Compound & Symmetry & Case & Functional & Remark & Result & measured \\
\hline
monoclinic Nb2TiZrN2 & #6 & - & r²SCAN & - & bulk resistivity at room temperature 43.9 micro-ohm cm & - \\
orthorhombic Ni6CuNb & #65 & -3% (001) biaxial strain & r2SCAN+SOC & - & V/N 11.1 Å³ per atom & - \\
tetragonal Sb2O2Se & #139 & - & GGA-PBEsol & - & V/N 16.5 Å³ per atom & - \\
tetragonal ZnLa2Ca & #123 & ε_biax = +1.6% in the (100) plane, all other strains zero & PBEsol+D3(BJ) & - & calculated bandgap energy 0.00 eV & - \\
tetragonal Cd4KSb3 & #123 & - & GGA-PBEsol & - & V/N 29.7 Å³ per atom & - \\
hexagonal LiO & - & - & GGA-PBEsol & without LO-TO splitting & highest optical phonon frequency at Γ 829 cm⁻¹ & highest zone-centre phonon = 790 cm⁻¹ (powder, Raman) \\
rhombohedral AuSiAs & #160 & - & GGA-PBEsol & - & bulk elastic modulus 72 GPa & - \\
trigonal Ti6N & #162 & - & r2SCAN-L & - & E_f -0.59 eV/atom & - \\
trigonal LiRbTeCl6 & #149 & - & HISS & - & electron effective mass 1.59 mₑ & - \\
rhombohedral BiSn2SbS5 & #160 & - & HSE & doubtful: it includes the strain energy of another functional's geometry & E_f -0.25 eV/atom & - \\
tetragonal MgKRbGeO4 & #82 & - & SevenNet-l3i5 (machine-learned potential) & - & elastic stiffness coefficient c44 18.87 GPa; ω_max(Γ) of the simulation cell 752.6 cm⁻¹; mixing energy relative to K2MgGeO4 and Rb2MgGeO4 in the I-4 structure 9.876 meV atom⁻¹; Hill-averaged Poisson ratio 0.343; longitudinal sound velocity vl (polycrystalline) 4.763 km/s; polycrystalline transverse sound velocity 2.330 km/s & - \\
Zr2Zn & C2/m & on the lattice of Zr2Au & r²SCAN & - & average nearest-neighbor distance 2.921 angstrom; average of the 12 shortest interatomic distances from the Zn site 3.080 angstrom & - \\
monoclinic Rb2Ge2SbBi & #8 & - & GGA-PBEsol & - & a 7.284 angstrom; b 4.231 angstrom; lattice constant c 13.34 angstrom; ρ 5.228 g cm⁻³; average nearest-neighbor distance 3.026 angstrom; mean interatomic distance between germanium and its 3 nearest neighbouring atoms 2.776 angstrom & - \\
orthorhombic MoLuN3 & #63 & - & PBEsol+SOC & - & calculated Eg (direct) 0.764 eV & - \\
monoclinic Pt2Sn2S4Te3Se & #8 & - & rVV10 & - & V/N 25.4 Å³ per atom & - \\
rhombohedral CsN3 & #166 & - & evGW0@r2SCAN & - & calculated bandgap energy 6.71 eV & - \\
Mg4HgO5 & C2/m & - & r²SCAN & - & harmonic average of the effective mass of holes over crystal directions 2.329 mₑ & - \\
orthorhombic Na6Fr2Te3Se & #42 & - & GGA-PBEsol & - & static k value 9.2 & - \\
trigonal Pt2TaS2Se4 & #156 & - & vdW-DF3-opt1 & - & mean density of states in a window of roughly ±0.2 eV centred on EF 0.292 states/eV per atom & - \\
alpha-quartz SiO2 & - & +2.25% [1-100]/[0001] shear strain & r²SCAN & without LO-TO splitting & highest optical phonon frequency at Γ 1169 cm⁻¹ & unstrained SiO2 (P3221): highest zone-centre phonon = 1157 cm⁻¹ (1.5 K, infrared reflectivity fit) \\
monoclinic SbS2 & #12 & - & rVV10 & - & V/N 26.0 Å³ per atom & - \\
orthorhombic MoTi & #38 & - & r²SCAN & - & e-ph coupling constant 0.567; electron MFP at 300 K 3.585 nm & - \\
tetragonal TaCaNO2 & #99 & - & HSE & doubtful: two programs disagree under PBEsol & calculated bandgap energy 3.35 eV & TaCaNO2 (alloy, Pnma): band gap = 2.6 eV \\
hexagonal Sn4GaZnMn6 & #191 & - & GGA-PBEsol & - & E_f 0.10 eV/atom & - \\
trigonal Ta2TiBaO8 & #164 & - & GGA-PBEsol & - & V/N 16.7 Å³ per atom & - \\
rhombohedral AlCdSbTe & #160 & lattice parameters set to CdAlBiTe values & r²SCAN & - & calculated bandgap energy 1.16 eV & - \\
cubic perovskite CsCaBr3 & Pm-3m & +1% uniaxial strain along [001] & AM05 & - & ΔE vs. the undeformed cell 0.425 meV atom⁻¹; applied uniaxial stress (σ > 0 for tension) 0.379 GPa & - \\
tetragonal Al2CuPS2 & #119 & - & GGA-PBEsol & - & harmonic average of the effective mass of holes over crystal directions 0.589 mₑ; GH 37.69 GPa; aggregate Young's modulus Y (VRH) 99.12 GPa; elastic stiffness coefficient c11 155.0 GPa; elastic stiffness coefficient c12 44.42 GPa & - \\
orthorhombic ordered AlP0.5Sb0.5 & #26 & -1.2% [001] uniaxial strain & r²SCAN & - & longest P–neighbour distance in the first coordination sphere 2.419 angstrom; average Poisson strain 0.234 % & - \\
scheelite-type BaWO4 & I41/a & -1% biaxial strain in the (001) plane & GGA-PBEsol & - & lowest optical-branch frequency at the BZ center (negative for an imaginary mode) 56.47 cm⁻¹; average electronic part of the relative permittivity 3.565; polarization-averaged long-wavelength refractive index 1.888; optical birefringence (extraordinary minus ordinary) 0.003 & unstrained BaWO4 (I41/a): refractive index = 1.84 \\
monoclinic Zn2BeSTeSe & #5 & - & r²SCAN & - & calculated bandgap energy 2.15 eV & - \\
orthorhombic NiV2 & #69 & - & MEAM (force field) & doubtful: it relaxed to a cell whose proportions differ from the given one's by over 8% & lowest optical-branch frequency at the BZ center (negative for an imaginary mode) 115.3 cm⁻¹ & - \\